1. rhombohedral KNa2ScI6 in #146, neutral missing Na atom (site 1 of 2), supercell of 30 atoms: DFT-r2SCAN calculated maximum gap around the Fermi energy 2.700 eV, calculated E_gap (HOMO-LUMO) 0.000 eV
2. La3ScO6 in Amm2: HISS calculated maximum gap around the Fermi energy 5.768 eV, calculated E_gap (HOMO-LUMO) 5.768 eV
3. rhombohedral KScS2 in #166, S-site N, 5.56% N substitution: DFT-HSE06 calculated maximum gap around the Fermi energy 2.850 eV, calculated E_gap (HOMO-LUMO) 0.000 eV
4. rhombohedral BaVS2O8 in #148, vanadium-site W, substitution level 1/4: DD-RSH-CAM (remark: doubtful: the run may have ended in a false, metastable or unconverged electronic or spin state) calculated maximum gap around the Fermi energy 3.376 eV, calculated E_gap (HOMO-LUMO) 0.000 eV
5. rhombohedral MgZn2WO6 in #146, neutral missing Mg atom, supercell of 40 atoms: DFT-HSE06 calculated maximum gap around the Fermi energy 3.359 eV, calculated E_gap (HOMO-LUMO) 0.746 eV, net spin magnetic moment per cell 2 Bohr magnetons, largest single-site spin moment (m_max) 0.379 Bohr magnetons
6. rhombohedral MgPbF6 in #148: GW (G₀W₀@HSE06) (remark: doubtful) calculated maximum gap around the Fermi energy 7.644 eV
7. rhombohedral Al2B3P4As in #160: TASK calculated maximum gap around the Fermi energy 1.138 eV, calculated E_gap (HOMO-LUMO) 1.138 eV
8. triclinic BaCoP2O7 in #2, P-site Sn (site 2 of 2), substitution level 1/8: HSEsol calculated maximum gap around the Fermi energy 1.916 eV, calculated E_gap (HOMO-LUMO) 1.916 eV, net spin magnetic moment per cell 13 Bohr magnetons, largest single-site spin moment (m_max) 3.033 Bohr magnetons
9. B3 BeS, Be-site Sn, substitution level 1/27: DFT-HSE06 calculated maximum gap around the Fermi energy 2.123 eV, calculated E_gap (HOMO-LUMO) 1.104 eV [expt.: undoped BeS (F-43m): band gap = 5.5 eV]
10. orthorhombic CaZrO3, Ca-site Mo, substitution level 1/8: DFT-HSE06 calculated maximum gap around the Fermi energy 2.346 eV, calculated E_gap (HOMO-LUMO) 2.340 eV, net spin magnetic moment per cell 4 Bohr magnetons, largest single-site spin moment (m_max) 2.519 Bohr magnetons
11. geikielite (MgTiO3) in #148, Ti-site Bi, substitution level 1/8: DD-RSH-CAM (remark: doubtful) calculated maximum gap around the Fermi energy 2.368 eV [expt.: undoped MgTiO3 (geikielite, R-3): band gap = 3.7 eV]
12. orthorhombic MgTe in #44, Te-site Bi, +0.5% biaxial strain in the (110) plane, 1/16 doping: DFT-HSE06 calculated maximum gap around the Fermi energy 1.853 eV, net spin magnetic moment per cell 1 Bohr magnetons, largest single-site spin moment (m_max) 0.315 Bohr magnetons [expt.: undoped MgTe (zincblende, F-43m): band gap = 3.4 eV (direct, low temperature)]
13. rhombohedral Cd4HgZnTe6 in #146, neutral Hg-on-Te antisite (next to 3 Cd and 1 Zn), supercell of 24 atoms: DFT-HSE06 calculated maximum gap around the Fermi energy 0.660 eV, calculated E_gap (HOMO-LUMO) 0.660 eV
14. Ga2Al4P3Sb3 in P-4m2: DFT-PBEsol calculated maximum gap around the Fermi energy 0.374 eV, calculated E_gap (HOMO-LUMO) 0.374 eV
15. orthorhombic GaVO4 in #63, Ga-site Sn, substitution level 1/6: DD-r2SCANH calculated maximum gap around the Fermi energy 3.939 eV, calculated E_gap (HOMO-LUMO) 0.758 eV, net spin magnetic moment per cell 1 Bohr magnetons, largest single-site spin moment (m_max) 0.338 Bohr magnetons
16. monoclinic ordered Cd0.875Hg0.125Se0.875Te0.125 in #8, neutral H at an interstitial site, supercell of 32 atoms: mBEEF calculated maximum gap around the Fermi energy 0.503 eV, calculated E_gap (HOMO-LUMO) 0.000 eV
17. La5AgS8 in I-4, neutral S vacancy (site 1 of 2), 28-atom cell: DFT-HSE06 calculated maximum gap around the Fermi energy 1.210 eV, calculated E_gap (HOMO-LUMO) 1.210 eV
18. tetragonal ordered Sc0.5In0.25Al0.25N in #123: HISS calculated maximum gap around the Fermi energy 2.640 eV, calculated E_gap (HOMO-LUMO) 2.640 eV
19. monoclinic LaTl2BiSe4 in #10, neutral missing Bi atom, supercell of 32 atoms: HSEsol calculated maximum gap around the Fermi energy 0.907 eV
20. zinc-blende BP: r2SCAN+rVV10 calculated maximum gap around the Fermi energy 1.376 eV, calculated E_gap (HOMO-LUMO) 1.376 eV [expt.: band gap = 2.0 eV (298 K)]
21. Sb2Se2Te in R-3m, As substituting for Sb, 1 in 14: evGW0@PBEsol calculated maximum gap around the Fermi energy 0.809 eV, calculated E_gap (HOMO-LUMO) 0.809 eV
22. monoclinic Na2Ti6O13 in #12: DD-PBE0 calculated maximum gap around the Fermi energy 5.004 eV, calculated E_gap (HOMO-LUMO) 5.004 eV [expt.: band gap = 3.5 eV (powder)]
23. orthorhombic ordered AuBr0.5I0.5 in #67: HSE06+D3(BJ) calculated maximum gap around the Fermi energy 2.322 eV, calculated E_gap (HOMO-LUMO) 2.322 eV
24. HfGe3Si2N8 in C2/m: DFT-HSE06 calculated maximum gap around the Fermi energy 2.410 eV, calculated E_gap (HOMO-LUMO) 2.410 eV
25. In4Ga3As3Sb4 in P1: CAM-B3LYP calculated maximum gap around the Fermi energy 2.507 eV, calculated E_gap (HOMO-LUMO) 2.507 eV
26. monoclinic BiTeO4 in #5: DFT-HSE06 calculated maximum gap around the Fermi energy 3.856 eV, calculated E_gap (HOMO-LUMO) 3.856 eV
27. chalcopyrite CuBSe2, Cu-site Ti, substitution level 1/8: DFT-PBEsol (remark: doubtful) calculated maximum gap around the Fermi energy 0.694 eV
28. CrPS3Te, 2D sheet: DFT-HSE06 calculated maximum gap around the Fermi energy 1.925 eV, calculated E_gap (HOMO-LUMO) 1.925 eV, largest single-site spin moment (m_max) 3.102 Bohr magnetons
29. monoclinic CsCdInP2 in #12, P-site Se (3-fold site), substitution level 1/12: DFT-HSE06 calculated maximum gap around the Fermi energy 1.014 eV, calculated E_gap (HOMO-LUMO) 0.000 eV
30. gamma-GaSe, Ga-site vanadium (site 2 of 2), 12.5% V substitution: DFT-HSE06 calculated maximum gap around the Fermi energy 1.491 eV, calculated E_gap (HOMO-LUMO) 1.491 eV, net spin magnetic moment per cell 2 Bohr magnetons, largest single-site spin moment (m_max) 1.983 Bohr magnetons [expt.: undoped GaSe (R3m): band gap = 2.0 eV]
31. orthorhombic ordered In0.2Ga0.6Al0.2P in #44, P-site As (site 3 of 5), 4% As substitution: DSH calculated maximum gap around the Fermi energy 2.251 eV, calculated E_gap (HOMO-LUMO) 2.251 eV
32. In2Ga2BAs5 in Cm: DFT-HSE06 calculated maximum gap around the Fermi energy 0.780 eV, calculated E_gap (HOMO-LUMO) 0.780 eV